{"compound": "ordered AlAs₀.₄P₀.₆", "space_group": "R3m", "system": "-0.75% isotropic strain within the (0001) plane", "method": "r2SCAN", "lowest optical phonon at the zone centre (negative if imaginary) [cm⁻¹]": 63.74, "mean electronic relative permittivity": 7.641, "long-wavelength refractive index (mean over directions)": 2.764, "birefringence (extraordinary less ordinary index)": 0.013}
{"compound": "PtSiO₃", "space_group": "C2/m", "method": "HSE06", "calculated band gap [eV]": 2.83}
{"compound": "VBaN₃", "space_group": "Cmcm", "method": "r2SCAN+SOC", "energy of formation [eV per atom]": -0.99}
{"compound": "ZrS2", "space_group": "R-3m", "system": "+2% biaxial strain in the (0001) plane, other dimensions held", "method": "r2SCAN+D3(BJ)", "mean distance to the nearest neighbour [Å]": 2.580, "shortest distance from Zr to its first shell of neighbours [Å]": 2.580, "longest distance from Zr to its first shell of neighbours [Å]": 2.580}
{"compound": "Zr2PdIn", "space_group": "P4/mmm", "method": "PBEsol", "energy of formation [eV per atom]": -0.51}
{"compound": "BaSeBr", "space_group": "Immm", "system": "-3% axial strain in the [010] direction", "method": "PBEsol", "lowest optical phonon at the zone centre (negative if imaginary) [cm⁻¹]": 36.93, "mean electronic relative permittivity": 4.149, "long-wavelength refractive index (mean over directions)": 2.037}
{"compound": "Cd₂MgS₃", "space_group": "P3̄m1", "system": "+4.5% isotropic strain within the (0001) plane", "method": "r2SCAN", "remark": "without LO-TO splitting", "top optical phonon [cm⁻¹]": 294}
{"compound": "La4Ga2Al4SnGe", "space_group": "Imm2", "method": "r2SCAN+SOC", "volume [Å³ per atom]": 25.0}
{"compound": "La4Pt4SbP3", "space_group": "Imm2", "system": "on the lattice of La4Pt4SbAs3", "method": "LDA", "calculated band gap [eV]": 0.00}
{"compound": "ZnCN2", "space_group": "I-42d", "system": "at 4 GPa", "observed": "ZnCN2 (I-42d) at ambient pressure: volume = 13.16 Å³/atom (293 K, diffraction)", "method": "r2SCAN+D4", "volume [Å³ per atom]": 12.0}
{"compound": "PVO₄", "space_group": "I4₁/amd", "method": "PBEsol+SOC", "net moment [μB per atom]": 0.33}
{"compound": "HfSSe", "space_group": "P-3m1", "method": "optB88-vdW", "lowest optical phonon at the zone centre (negative if imaginary) [cm⁻¹]": 28.39}